formula	space group	case	method	remark	result	experiment
BaSrCa2Sb2O	I4mm	-	BLYP	-	computed band gap 0.86 eV	-
CdZnSe2	Cm	-	r²SCAN	-	lowest optical phonon at the zone centre (negative if imaginary) 37.19 cm⁻¹	-
CdEr3N	Pm-3m	-	PBEsol	-	volume 21.6 Å³ per atom	-
SrAg2SnSi	I4mm	-	LDA	-	density of states within about 0.2 eV of the Fermi level 0.305 states/eV per atom	-
FrInTe2	P6_3/mmc	-	LDA	without LO-TO splitting	highest zone-center phonon frequency 161 cm⁻¹	-
Cs2BiSbN2	Cm	-	PBEsol	-	density of states within about 0.4 eV of the Fermi level 0.588 states/eV per atom; highest zone-centre vibration of the computed cell 1986 cm⁻¹; energy of mixing from CsBiN and CsSbN in the C2/m structure -1.352 meV/atom	-
Zn4S2SeTe	R3m	-	LDA	-	formation energy -0.69 eV per atom	-
CdMg2Zn2STe4	Cm	-	AM05	-	hole mass (harmonic mean over directions) 0.298 m_e	-
Sc6O	P-31m	at 0.5 GPa	r²SCAN	-	change in volume -0.709 %	-
BaAuZn2	R3m	-	PBEsol	-	volume 24.5 Å³ per atom	-
Ga3Al2P3Sb2	Imm2	-	PBEsol	-	mean electron effective mass 0.38 electron masses	-
TaZnRhAl	F-43m	-	PBEsol	-	formation energy -0.33 eV per atom	-
Ti4AlSb	P-1	-	HISS	-	computed band gap 0.00 eV	-
SrTiIr	P4/nmm	-	r²SCAN	-	formation energy -0.58 eV per atom	-
Ni3CuAl4	P4/mmm	-	SevenNet-0 (machine-learned potential)	without LO-TO splitting	highest zone-center phonon frequency 328 cm⁻¹	-
In4Ga2As3PSb2	P1	-	r²SCAN	-	formation energy -0.32 eV per atom	-
NbRhAu	I4mm	-	r²SCAN	-	formation energy -0.36 eV per atom	-
Ca3AlGa2Si2NbO14	C2	-	PBEsol	-	static dielectric constant 26.4	-
Ca2PdInN	P4/mmm	-	PET-OMat-S (machine-learned potential)	-	lowest optical phonon at the zone centre (negative if imaginary) -59.83 cm⁻¹	-
PSN (Pb2ScNbO6)	P4/mmm	-	optB88-vdW	-	computed band gap 1.45 eV	Pb2ScNbO6 (alloy, Pm-3m): band gap 3.2 eV (optical absorption edge)
magnesium orthogermanate (Mg2GeO4)	P-3m1	-	r2SCAN+D3(BJ)	-	static dielectric constant 7.8	-
SrGe2Br5Cl	Cm	-	MS1	doubtful	mean electron effective mass 0.74 electron masses	-
GaSb3Se4Te2	R3m	under biaxial strain of +1.6% in the (0001) plane	rev-vdW-DF2	-	density of states within about 0.2 eV of the Fermi level 0.080 states/eV per atom	-
Sn3Si6C	Cm	-	r²SCAN	-	formation energy 0.28 eV per atom	-
Ag3Sn	Pmm2	-	MS-B86bl	doubtful: it relaxed to a cell whose proportions differ from the given one's by over 8%	density of states within about 0.2 eV of the Fermi level 0.298 states/eV per atom; mean Fermi velocity 9.734 10⁵ m/s	-
CdZnSSe	P3m1	-2.4% biaxial strain in the (0001) plane	HSE06	-	computed smallest direct gap 2.137 eV; energy relative to the unstrained cell 9.883 meV/atom; mean in-plane stress, positive in tension -2.775 GPa	Cd0.5Zn0.5S0.5Se0.5 (wurtzite, P63mc): band gap 2.45 eV (film, 300 K, optical transmission)
Sn2Zn2S3Se	P3m1	-	r²SCAN	-	hole mass (harmonic mean over directions) 0.395 m_e	-
Hg3SSe2	Cc	-	HSE06	-	volume 28.3 Å³ per atom	-
PdCuZn2	P4/mmm	-	PET-OMAD-S (machine-learned potential)	-	formation energy -0.34 eV per atom	-
LuZr2N3	I4/mmm	-	PBEsol	-	resistivity at 300 K 14.9 μΩ cm	-
copper gallium ditelluride (CuGaTe2)	R-3m	-	LDA	-	density of states within about 0.2 eV of the Fermi level 0.554 states/eV per atom; mean Fermi velocity 7.717 10⁵ m/s	-
double perovskite Sr2AlTaO6	Fm-3m	at 8 GPa	HSE06	-	computed band gap 5.27 eV	-